| compound | space group | case | functional | remark | result | experiment |
|---|---|---|---|---|---|---|
| Sc5PtSb3 | P63/mcm | +3% biaxial strain in the (0001) plane | WC | - | density of states within about 0.4 eV of the Fermi level 0.940 states/eV per atom | - |
| EuSrO2 | P2/m | +3.6% uniaxial strain along [001] | DFT (PBE) | - | density of states within about 0.4 eV of the Fermi level 0.541 states/eV per atom; spin polarisation near the Fermi level 81.79 %; largest spin moment on one atom 6.602 μB; energy relative to the unstrained cell 9.407 meV/atom; uniaxial stress, positive in tension 5.076 GPa | - |
| orthorhombic Zr3NbTi4Si8 | Pmm2, No. 25 | - | r2SCAN meta-GGA | - | density of states within about 0.4 eV of the Fermi level 0.519 states/eV per atom | - |
| trigonal VSnSe4 | P-3m1, No. 164 | - | r2SCAN meta-GGA | - | density of states within about 0.4 eV of the Fermi level 0.440 states/eV per atom; spin polarisation near the Fermi level 73.65 %; largest spin moment on one atom 1.535 μB | - |
| monoclinic NaVO2 | C2/m, No. 12 | biaxial ε_∥ = +1.6%, (100) plane | DFT (PBEsol) | - | density of states within about 0.4 eV of the Fermi level 0.578 states/eV per atom; largest spin moment on one atom 1.475 μB; energy relative to the unstrained cell 3.701 meV/atom; mean in-plane stress, positive in tension 3.882 GPa | unstrained NaVO2 (C2/m): ordered moment 0.98 μB (powder, for V) |
| rhombohedral LaScB6C6 | R3m, No. 160 | - | rev-vdW-DF2 | - | density of states within about 0.4 eV of the Fermi level 0.231 states/eV per atom | - |
| orthorhombic MnFeNiO4 | Imma, No. 74 | pressure: 7.5 GPa | DFT (PBEsol) | - | density of states within about 0.4 eV of the Fermi level 0.375 states/eV per atom; largest spin moment on one atom 3.319 μB | - |
| Hf5Nb3N8 | P2/m | -1.5% uniaxial strain along [100] | DFT (PBEsol) | - | density of states within about 0.4 eV of the Fermi level 0.323 states/eV per atom | - |
| SnSi5Ge5C | Pm | -2% uniaxial strain along [100] | r2SCAN meta-GGA | - | density of states within about 0.4 eV of the Fermi level 0.092 states/eV per atom; energy relative to the unstrained cell 3.381 meV/atom; uniaxial stress, positive in tension -2.724 GPa | - |
| TiV2W3N6 | Imm2 | +3% uniaxial strain along [001], other dimensions held | r2SCAN meta-GGA | - | density of states within about 0.4 eV of the Fermi level 0.364 states/eV per atom; energy relative to the unstrained cell 16.82 meV/atom; uniaxial stress, positive in tension 18.54 GPa | - |
| trigonal SnZr2WS8 | P3m1, No. 156 | - | GFN1-xTB (tight binding) | doubtful: it relaxed to a cell whose proportions differ from the given one's by over 8% | density of states within about 0.4 eV of the Fermi level 0.368 states/eV per atom | - |
| tetragonal Be12V | I4/mmm, No. 139 | biaxial ε_∥ = -1%, (001) plane | DFT-LDA | - | density of states within about 0.4 eV of the Fermi level 0.236 states/eV per atom; largest spin moment on one atom 0.000 μB | - |